Simulation summary

tetragonal Cs3Re2SF10 (I4/mmm) / HSE06 / max abs(m) in Re atomic spheres 1.08 μB / max abs(m) in S atomic spheres 0.12 μB
trigonal Fr3NaMn2Cl8 (P-3m1) / HSE06 / max abs(m) in Mn atomic spheres 4.29 μB
monoclinic Sr4LaFe4CrO15 (Cm) / HSE06 / max abs(m) in Fe atomic spheres 3.85 μB / max abs(m) in Cr atomic spheres 1.05 μB
monoclinic Sc5NCl8 (C2/m) / HSE06 / max abs(m) in Sc atomic spheres 0.34 μB
monoclinic Tl2MnPuCl8 (P2/m) / HSE06 / max abs(m) in Mn atomic spheres 4.41 μB / max abs(m) in Pu atomic spheres 3.95 μB
tetragonal Rb2MnCl2F4 (I4/mmm) / HSE06 / max abs(m) in Mn atomic spheres 2.62 μB
Cu3(PO4)2 (R3) / HSE06 / max abs(m) in Cu atomic spheres 0.77 μB; vs measured: Cu3(PO4)2 (P-1): ordered moment 0.68 μB (for Cu)
monoclinic MgFeSi2O6 (C2/c) / HSE06 / max abs(m) in Fe atomic spheres 3.47 μB
ZnNiSnO(PO4)2 (Pnma) / HSE06 / max abs(m) in Ni atomic spheres 1.74 μB
trigonal TlPbVBr6 (P312) / HSE06 / max abs(m) in V atomic spheres 1.85 μB
monoclinic Co2PoO3Cl2 (P2_1/m) / HSE06 / max abs(m) in Co atomic spheres 2.58 μB
CsU(PO4)2 (C2/m) / HSE06 / max abs(m) in U atomic spheres 0.88 μB
monoclinic CaRuF5 (C2/c) / HSE06 / max abs(m) in Ru atomic spheres 0.64 μB
MnAlO3 (P-1) / HSE06 / max abs(m) in Mn atomic spheres 3.28 μB
trigonal Rb3SrNp2O9 (P-3m1) / HSE06 / max abs(m) in Np atomic spheres 0.99 μB
orthorhombic KMnPO4·H2O (Pmn2_1) / HSE06 / max abs(m) in Mn atomic spheres 4.22 μB
orthorhombic C14H16CuN6S2 (Cmc2_1) / HSE06 / max abs(m) in Cu atomic spheres 0.73 μB
triclinic CuSiF6 (P-1) / HSE06 / max abs(m) in Cu atomic spheres 0.86 μB
triclinic Ra2CuMn(P2O7)2 (P1) / HSE06 / max abs(m) in Mn atomic spheres 4.16 μB / max abs(m) in Cu atomic spheres 0.79 μB
rhombohedral CsYbS2 (R-3m) / HSE06 / max abs(m) in Yb atomic spheres 0.97 μB
monoclinic NaSr2CrF8 (P2_1/c) / HSE06 / max abs(m) in Cr atomic spheres 2.41 μB
tetragonal K2LiRuF6 (I4/mmm) / HSE06 / max abs(m) in Ru atomic spheres 0.65 μB
triclinic SrCu2GaF8 (P-1) / HSE06 / max abs(m) in Cu atomic spheres 0.44 μB
monoclinic Ba2UZrO6 (C2/m) / HSE06 / max abs(m) in U atomic spheres 1.66 μB
rhombohedral BaRhF6 (R-3m) / HSE06 / max abs(m) in Rh atomic spheres 0.62 μB
TlFe3(SO4)2(OH)6 (R-3m) / HSE06 / max abs(m) in Fe atomic spheres 4.09 μB
rhombohedral Sc3N2 (R-3m) / HSE06 / max abs(m) in Sc atomic spheres 0.11 μB
trigonal RbCdCrBr6 (P312) / HSE06 / max abs(m) in Cr atomic spheres 2.93 μB
Ce2UO6 (P-3m1) / HSE06 / max abs(m) in U atomic spheres 0.87 μB / max abs(m) in Ce atomic spheres 0.50 μB
orthorhombic Li2NiCl4 (Cmmm) / HSE06 / max abs(m) in Ni atomic spheres 1.69 μB
trigonal K4MnMo4O15 (P-3) / HSE06 / max abs(m) in Mn atomic spheres 4.21 μB
Ra4GdMn3O12 (R-3m) / HSE06 / max abs(m) in Gd atomic spheres 6.84 μB / max abs(m) in Mn atomic spheres 2.56 μB / max abs(m) in O atomic spheres 0.13 μB